Computed values

- Li2AuGa in F-43m, at 10 GPa: LDA atomic volume 12.7 Å^3/atom [expt.: Li2AuGa (F-43m) at ambient pressure: volume 14.81 Å³/atom (diffraction)]